Computed values

Co2Hf3Ni3 (#189) was studied in MS-B86bl, where its V/N equals 14.3 Å3/atom.
Within GGA-PBEsol, MgPd4Sb3Sr2 (#115) ((100) in-plane biaxial strain of +3.6%) is found to have a V/N of 23.1 Å3/atom.
B1 barium monoxide was studied in r²SCAN0, where its V/N equals 21.0 Å3/atom.
AuCu3-type Al3Pu ((001) in-plane biaxial strain of +3%) was studied in mBEEF, where its V/N equals 19.2 Å3/atom.
Tl2BiO5 (C2/c) (-0.75% uniaxial strain along [100]) was studied in MACE-MPA-0 (machine-learned potential), where its V/N equals 15.7 Å3/atom.
S4SnTi (#82) was studied in GGA-PBEsol, where its V/N equals 25.3 Å3/atom.
Bi2MgSn (#122) (under 3 GPa) was studied in r²SCAN, where its V/N equals 35.0 Å3/atom.
MgPb3Se5Sn (#166) (ordering with R-3m symmetry, 33% of pairs unlike) was studied in GGA-PBEsol, where its V/N equals 26.4 Å3/atom.
Within r²SCAN, Y2CrTeO8 (Cmmm) is found to have a V/N of 12.7 Å3/atom.
Within PET-OMat-S (machine-learned potential), Ti3C2N (Immm) (at 9 GPa) is found to have a V/N of 9.7 Å3/atom.
AuGeSn2Sr (#107) was studied in r²SCAN, where its V/N equals 25.5 Å3/atom.
Cu2Fe2O5S2Sr3 (#139) ((001) in-plane biaxial strain of -1%) was studied in r²SCAN, where its V/N equals 14.3 Å3/atom.
Within PET-OMAD-S (machine-learned potential), AlInIr2Zr2 (#187) is found to have a V/N of 17.3 Å3/atom.
Ni4AgPdSn8 (C2/m) (-2% biaxial strain in the (001) plane) was studied in HISS, where its V/N equals 18.6 Å3/atom.
AuPt2Sc (#123) was studied in WC, where its V/N equals 16.1 Å3/atom.
Within GGA-PBEsol, AlLa2Se6Ti (#225) is found to have a V/N of 23.2 Å3/atom.
Within GGA-PBEsol, NiSi2V2 (#127) is found to have a V/N of 12.3 Å3/atom.
Mg5S4Te2Zn (#156) was studied in GGA-PBEsol, where its V/N equals 25.2 Å3/atom.
Within r²SCAN, Cr5W4 (#164) is found to have a V/N of 13.4 Å3/atom.
Within GGA-PBEsol, CaPdSr3 (#107) is found to have a V/N of 41.5 Å3/atom.
Hg3S5Zn2 (#119) (uniaxially strained by +1% along [001]) was studied in GGA-PBEsol, where its V/N equals 22.8 Å3/atom.
pyrochlore O7V2Y2 (under 4.5 GPa) was studied in GGA-PBEsol, where its V/N equals 11.0 Å3/atom.
Au2La3 (#139) was studied in MS1, where its V/N equals 28.1 Å3/atom.
P4Sc5Se (#166) was studied in HSE06, where its V/N equals 19.0 Å3/atom.
Ag3AlCo4 (#8) was studied in GGA-PBEsol, where its V/N equals 13.2 Å3/atom.
Within rev-vdW-DF2, Br4ORbV (#5) (remark: doubtful: two programs disagree under rev-vdW-DF2) is found to have a V/N of 27.4 Å3/atom.
Within vdW-DF3-opt2, Ir2NbRu (#123) is found to have a V/N of 14.7 Å3/atom.
Ge2Ni3Zr (#194) was studied in r²SCAN, where its V/N equals 13.8 Å3/atom.
Cl5STaTl2 (#107) was studied in r²SCAN, where its V/N equals 27.3 Å3/atom.
Ga2LaZn4 (#65) (under 10 GPa) was studied in HSE06, where its V/N equals 16.6 Å3/atom.
C26H16O2 (#14) (under 1.5 GPa) was studied in rVV10, where its V/N equals 8.8 Å3/atom. Experiment gives C26H16O2 (P21/c) at ambient pressure a volume of 10.26 Å³/atom (296 K, diffraction).
CInTiV (#186) was studied in HSE03, where its V/N equals 14.0 Å3/atom.